Compound, Symmetry, Case, measured, Theory, Remark, Result
Bi2CaO6Pd, R3, using the SrPdBi2O6 cell parameters, -, AM05, -, theoretical minimum direct energy gap 1.150 eV
CTaTi2, P63/mmc, -, -, MACE-MPA-0 (machine-learned potential), doubtful: the cell is unstable against strain in DFT, elastic modulus C44 10.24 GPa; Poisson's ratio (Voigt–Reuss–Hill average) 0.439; polycrystalline longitudinal sound velocity 5.012 km s⁻¹; transverse elastic wave velocity in the polycrystal 1.658 km s⁻¹; ΘD (elastic) 232.6 K
NiTe (nickel monotelluride), Cmcm, -, -, HISS+SOC, -, N(E) within ~0.2 eV of EF 0.357 states/eV per atom; mean magnitude of the group velocity on the Fermi surface 5.801 10⁵ m/s
BiCl4Sc3Se4, Cm, -, -, HSE06+D3(BJ), -, mean atomic volume 25.1 Å^3/atom
IrSrZn2, R3m, "(0001) biaxial strain, ε∥ = -4.5%, ε⊥ = 0", -, DFT-HSE06, -, lowest zone-center optical phonon frequency (negative if imaginary) 53.72 cm-1
Mg7Se2Te5, R3m, shear strain of +3.6% between the [11-20] and [0001] directions, -, mBJ, -, theoretical minimum direct energy gap 2.922 eV
V2Mn3Al, P4/mmm, -, -, PET-OMat-S (machine-learned potential), -, mean atomic volume 12.2 Å^3/atom
Cu3AsSe4, P-43m, at 0.5 GPa, -, mBEEF, -, mean atomic volume 21.4 Å^3/atom
SrCaO2, I41/amd, +1.5% uniaxial strain along [110], -, DFT-PBEsol, -, ε(0) 26.1
AgInSr, Imm2, -, "a = 4.959, b = 7.947, c = 8.519 Å (X-ray diffraction, on the paper's own axes)", DFT-r2SCAN, -, a-axis length 4.972 angstrom; cell length b 7.997 angstrom; c lattice constant 8.315 angstrom; density ρ 6.234 g/cm³; average nearest-neighbor distance 3.044 angstrom; average distance d_avg from Ag to the 10 nearest atoms 3.282 angstrom
C2BiSbO6, R3m, -, -, rVV10, -, theoretical band gap 1.57 eV
AgCuZn4, P4/mmm, -, -, DFT-r2SCAN, -, density ρ 7.205 g/cm³; average nearest-neighbor distance 2.495 angstrom; a-axis length 3.824 angstrom; c lattice constant 6.824 angstrom; average distance from the Zn site to its 9 nearest neighbors 2.686 angstrom
Hf2TiSb, P4/mmm, -, -, PBEsol+SOC, -, N(E) within ~0.2 eV of EF 1.255 states/eV per atom; highest spin moment of any atom 0.274 Bohr magnetons; magnitude of the largest atomic orbital magnetic moment 0.041 Bohr magnetons
Al2Ga2P3Sb, C2, -, -, SG4, -, polycrystalline longitudinal sound velocity 5.870 km s⁻¹; transverse elastic wave velocity in the polycrystal 3.294 km s⁻¹; ΘD (elastic) 389.6 K
Ba3La2O9Y2, R3, -, -, MACE-MPA-0 (machine-learned potential), -, heat of formation -3.25 eV atom⁻¹
GaNbZn2, P4/mmm, -2.25% [100] uniaxial strain, -, DFT-PBEsol, -, lowest zone-center optical phonon frequency (negative if imaginary) 146.8 cm-1
Br4OTlW, C2/m, -, -, v2-sregTM, -, N(E) within ~0.2 eV of EF 0.884 states/eV per atom
CrFe5Ir2N2, I4/mmm, -, -, DFT-r2SCAN, doubtful, average nearest-neighbor distance 2.076 angstrom; a-axis length 5.445 angstrom; c lattice constant 7.659 angstrom; average distance d_avg from Cr to the 2 nearest atoms 1.932 angstrom; average distance d_avg from Fe to the 2 nearest atoms 1.920 angstrom
B6MgTi2, P6/mmm, -, -, DFT-r2SCAN, -, ρph(300 K) in the ab plane 9.666 μΩ·cm; 300 K lattice-scattering resistivity along c 13.96 μΩ·cm; e-ph coupling constant 0.262; electronic MFP λe (T = 300 K) 15.31 nm
Al5AsN4, I-4m2, -, -, DFT-PBEsol, without LO-TO splitting, maximum zone-center phonon frequency (no LO-TO splitting) 725 cm-1
Cl6MgRbSb, P312, -, -, DFT-PBEsol, -, ε(0) 8.6
CrNi2Ag, P4/mmm, -, -, MACE-MPA-0 (machine-learned potential), -, bulk modulus 143 GPa
KAuS2, P4/mbm, -, -, DFT-PBEsol, -, static refractive index n(0) averaged over directions 2.575
RbKZn2As2, P-3m1, -, -, DFT-r2SCAN, -, heat of formation -0.59 eV atom⁻¹
η-N2Ti3, R-3m, -, -, revTPSS, -, N(E) within ~0.2 eV of EF 0.484 states/eV per atom
Na6OTe2, Fm-3m, -, -, DFT-PBEsol, doubtful, mh* (harmonic average over directions) 1.417 m_0
Cd2P2O7 (cadmium diphosphate), C2/m, -, -, MACE-MPA-0 (machine-learned potential), -, G_VRH 37.49 GPa; isotropic Young's modulus in the Voigt–Reuss–Hill (VRH) scheme 99.64 GPa; Poisson's ratio (Voigt–Reuss–Hill average) 0.329; polycrystalline longitudinal sound velocity 5.646 km s⁻¹; transverse elastic wave velocity in the polycrystal 2.850 km s⁻¹; ΘD (elastic) 404.1 K
C3Ca3Se, P-6m2, -2.25% [0001] uniaxial strain, -, SG4, -, mean atomic volume 18.2 Å^3/atom
LaPtSi, I41md, -0.5% biaxial strain in the (001) plane, -, DFT-PBEsol, -, mean atomic volume 21.5 Å^3/atom
In4IrPd3, P4/mmm, -, -, DFT-PBEsol, without LO-TO splitting, maximum zone-center phonon frequency (no LO-TO splitting) 178 cm-1
Y2ZrN3, I4/mmm, -, -, N12, -, N(E) within ~0.2 eV of EF 0.184 states/eV per atom
Cd3Mg2SeTe4, I-4m2, at p = 4 GPa, -, DFT-r2SCAN, -, mean atomic volume 30.4 Å^3/atom